IrB3 in P63/mmc
functional: HSE
theoretical band gap: 0.0 eV

rutile germanium oxide in P42/mnm
functional: HSE
theoretical band gap: 3.7 eV
experiment: band gap = 4.6 eV (rutile, single crystal, spectroscopic ellipsometry)